LDA run on InTe2 in P6_3/mmc (remark: doubtful: it includes the strain energy of another functional's geometry) finished: relative total energy (Cmcm phase taken as zero) = 130.9 meV atom⁻¹
LDA run on Pt2In in P6_3/mmc, (0001) biaxial strain, ε = -2% finished: average DOS within approximately ±0.2 eV of the Fermi level = 0.270 states/eV per atom
PBEsol run on MgCdSe2 in P4/mmm finished: average DOS within approximately ±0.2 eV of the Fermi level = 0.150 states/eV per atom, isotropic shear modulus μ (Hill approximation) = 36.48 GPa, modulus of elasticity (Hill average) = 93.10 GPa, elastic constant C11 = 116.7 GPa, elastic constant C12 = 49.14 GPa, elastic constant C13 = 41.54 GPa
BEEF-vdW run on Pb5Zn2Se2Te5 in R3m (remark: doubtful: it includes the strain energy of another functional's geometry) finished: formation energy per atom = -0.37 eV/atom
r2SCAN+SOC run on Ti5Si in Cmmm finished: calculated E_g = 0.00 eV
LDA run on KGaOS in Pmm2 finished: formation energy per atom = -1.43 eV/atom
HSE06 run on Sr2UCdO6 in Fm-3m finished: formation energy per atom = -2.71 eV/atom
PBEsol+SOC run on U3Si (triuranium silicide) in I4/mmm finished: formation energy per atom = -0.25 eV/atom [experimental value: U3Si (I4/mcm): formation enthalpy = -105 kJ/mol (at 298 K, by calorimetry)]